DFT results

Compound; Space group; System; Theory; Remark; Maximum zone-center phonon frequency (no LO-TO splitting) [cm^-1]; measured
VRuPtAu; No. 47; -; PET-OMat-S (machine-learned potential); without LO-TO splitting; 204; -
Te (tellurium); No. 148; at 1.5 GPa; hybrid DFT (HSE06); without LO-TO splitting; 149; Te (hexagonal (trigonal) tellurium, P3121) at ambient pressure: highest zone-centre phonon 141.1 cm⁻¹ (Raman)
MgRhPtAu; No. 47; -; DFT (r2SCAN); without LO-TO splitting; 266; -
Cd₄Zn₂SSe₅; No. 156; -; DFT (PBEsol); without LO-TO splitting; 310; -
MgPb₂Sn₂Te₅; No. 44; -; DFT (r2SCAN); without LO-TO splitting; 180; -
MoAs; P4/nmm; -; DFT (r2SCAN); without LO-TO splitting; 262; -
NaRhSe2; R3m; -; DFT (PBEsol); without LO-TO splitting; 249; -
half-Heusler TiPtGe; No. 216; +3% biaxial strain in the (110) plane; DFT (r2SCAN); without LO-TO splitting; 242; -
BaSrSnGe; No. 38; -; DFT (PBEsol); without LO-TO splitting; 172; -
Hf₃Cu; No. 123; -; DFT (LDA); without LO-TO splitting; 167; -
PtBiTe; No. 31; +0.8% uniaxial strain along [001]; DFT (PBEsol); without LO-TO splitting; 163; -
Rh₅Ni; No. 123; +1% uniaxial strain along [001]; DFT (PBEsol); without LO-TO splitting; 253; -